DFT results

compound, symmetry, system, functional, remark, result, observed
Hg3 Se1 Te3 Zn1, Pm, -, r2SCAN, -, E_form -0.29 eV per atom, -
CdBi2HfO6, R3, -, SevenNet-0 (machine-learned potential), -, arithmetic mean of the Voigt and Reuss shear moduli 24.20 GPa; Hill Young's modulus E_H 66.22 GPa; single-crystal elastic constant C11 149.8 GPa; single-crystal elastic constant C12 100.8 GPa; single-crystal elastic constant C13 48.91 GPa; single-crystal elastic constant C33 97.82 GPa, -
Hg1 Zr5, P4/mmm, on the lattice of Zr5Zn, HISS, without LO-TO splitting, maximum zone-center phonon frequency (no LO-TO splitting) 213 cm-1, -
Al1 Co2 Ga2, P-3m1, -, PBEsol, -, ρ(300 K) 17.3 μΩ cm, -
Ga6 Hf1 Sc1, P4/mmm, -, LDA, -, mean atomic volume 16.0 A^3/atom, -
Co1 Ti2, I4/mmm, -, N12, -, net spin moment 0.08 Bohr magnetons per atom, -
chlorine monofluoride (ClF), P21/c, at 1.5 GPa, LDA, without LO-TO splitting, maximum zone-center phonon frequency (no LO-TO splitting) 646 cm-1, -
Au1 In1 Se2, R3m, -, vdW-DF-cx, -, E_form -0.13 eV per atom, -
Al3 As1 P2, I-4m2, -, MN15-L, doubtful, electron band mass 0.33 m_0, -
Ag1 Rh1 S2, R-3m, -, HSE06, -, electron band mass 0.32 m_0, -
Al2 Cu1 Ni3, P3m1, -, PET-OMat-S (machine-learned potential), without LO-TO splitting, maximum zone-center phonon frequency (no LO-TO splitting) 380 cm-1, -
Cr1 F6 Sb1, R-3, -, PBEsol+DMFT, -, theoretical bandgap 4.18 eV, -
PdAuAgIn, I-4m2, -2.4% biaxial strain in the (100) plane, SevenNet-0 (machine-learned potential), -, mean atomic volume 17.8 A^3/atom, -
Ag1 Cl4 Cu3, I-42m, -, OFR2, -, mean atomic volume 20.2 A^3/atom, -
Ba3 O9 Sc2 Zr1, P-3m1, +1.5% biaxial strain in the (11-20) plane, HSE06, -, density of states within about 0.4 eV of the Fermi energy 0.590 states/eV per atom; strain energy per atom 4.824 meV per atom; half-trace of the in-plane stress tensor (compression negative) 3.394 GPa, -
Ag3 Pt1, Pm-3m, at 8 GPa, HSE06, -, density of states within about 0.2 eV of the Fermi energy 0.223 states/eV per atom; average band velocity magnitude at E_F 10.44 10⁵ m/s, -
LaTi2Ga4, I4/mmm, -, PBEsol, -, density of states within about 0.2 eV of the Fermi energy 0.869 states/eV per atom; arithmetic mean of the Voigt and Reuss shear moduli 27.46 GPa; Hill Young's modulus E_H 75.16 GPa; single-crystal elastic constant C11 174.2 GPa; single-crystal elastic constant C12 75.48 GPa; single-crystal elastic constant C13 53.89 GPa, -
In1 Ir2 Y2, Immm, -, optB88-vdW, -, density of states within about 0.2 eV of the Fermi energy 0.684 states/eV per atom, -
anatase (titania), -, -, PBEsol, -, theoretical bandgap 2.10 eV, band gap 3.2 eV (anatase)
scandium sesquisulfide (Sc2S3), R-3c, "+1.6% biaxial strain in the (11-20) plane, other dimensions held", r2SCAN+rVV10, -, strain energy per atom 6.592 meV per atom; half-trace of the in-plane stress tensor (compression negative) 3.044 GPa, -
C3 Hf1 Ta2, P-3m1, -, PBEsol, -, E_form -0.54 eV per atom, -
Fe5 W3, P4/mmm, at 4.5 GPa, PBEsol+SOC, -, theoretical bandgap 0.00 eV, -
Cd3 Mg1 Se1 Te3, Amm2, -, optPBE-vdW, -, hole conductivity effective mass (directional harmonic mean) 0.210 m_0, -
Ga1 Pd5 Se1, P4/mmm, -, HSE06, doubtful: it includes the strain energy of another functional's geometry, E_form -0.55 eV per atom, -
B20 ruthenium monosilicide, -, +1% uniaxial strain along [110], PBEsol, -, strain energy per atom 1.189 meV per atom; stress along the uniaxial loading direction (positive for tension) 2.939 GPa, -
Mn4STe3, R3m, -, r2SCAN, not the ground state, E_form -0.64 eV per atom, -
Mg1 Pb1 S1 Se1, C2/m, -, r2SCAN, -, mean atomic volume 28.8 A^3/atom, -
ordered Hf1.5Ti0.5Ge, Fmm2, -, r2SCAN, -, average bond length from Ti to its 15 closest atoms 3.163 Å, -
ordered Cs2Te0.5Se0.5, P4/mmm, -, vdW-DF-cx, -, arithmetic mean of the Voigt and Reuss shear moduli 4.04 GPa; Hill Young's modulus E_H 11.08 GPa; single-crystal elastic constant C11 19.34 GPa; single-crystal elastic constant C12 13.45 GPa; single-crystal elastic constant C13 10.29 GPa, -
In1 Mg1 Pt1, F-43m, -, optPBE-vdW, -, bulk modulus 81 GPa, -
Ag1 Al6 Cu1 Ti4, C2/m, -, HSE06, -, density of states within about 0.4 eV of the Fermi energy 0.338 states/eV per atom; arithmetic mean of the Voigt and Reuss shear moduli 79.41 GPa; Hill Young's modulus E_H 194.9 GPa; largest normal-mode wavenumber at the simulation cell's Brillouin-zone center 362.1 cm-1; ν (Hill average) 0.227; longitudinal sound velocity v_l (polycrystalline) 6.952 km/s, -
Br2 Cl2 Ge1 Na2, Cmmm, "+3% uniaxial strain along [010], other dimensions held", rev-vdW-DF2, -, strain energy per atom 2.570 meV per atom; stress along the uniaxial loading direction (positive for tension) 0.976 GPa, -